Calculations on the Pd(Mg)^{×} defect in AlCuMg3PdY3 [P3] (27-atom cell) with r2SCAN+SOC yield a density of states within about 0.4 eV of the Fermi level of 0.697 states/eV per atom.
Calculations on Pt5Ni4 [I4/mmm] with PBEsol yield a density of states within about 0.2 eV of the Fermi level of 1.606 states/eV per atom, a spin polarisation near the Fermi level of -47.51 %, a shear modulus (Hill average) of 91.61 GPa, a Young's modulus (Hill average) of 245.2 GPa, an elastic constant C11 of 396.3 GPa and an elastic constant C12 of 169.2 GPa.
Calculations on LaCu7O12 [Im-3] with r²SCAN yield a lattice constant a of 7.290 Å.
With PBEsol, we obtain for Au2Ba2Sc2SeTe5 [Pm] an energy of formation of -1.17 eV/atom.
Calculations on the V(Al)^{×} defect (6-fold site) in Sr3Al11 intermetallic [Immm] (42-atom cell, Al-rich) with HSE06 (remark: doubtful: it includes the strain energy of another functional's geometry) yield a defect formation energy of 0.92 eV.
With r²SCAN, we obtain for the yttrium copper oxide Y2Cu2O5 [Pnma] a lattice constant a of 6.211 Å, a lattice constant b of 11.14 Å and a lattice constant c of 7.127 Å. Experiment gives it a = 6.187, b = 11.207, c = 7.148 Å (diffraction, on the paper's own axes).
With HSE06, we obtain for a (001) thin film of calcium tin telluride CaSn2Te3 (about 13 Å thick ({110} on the underlying cubic axes), with Se for the outermost Te) an ionization energy of 5.40 eV.
Calculations on the Mg(Ca) defect in calcium yttrium sulfide CaYS2 [R-3m] (1 in 7) with HSE06 yield a substitution energy of 1.97 eV.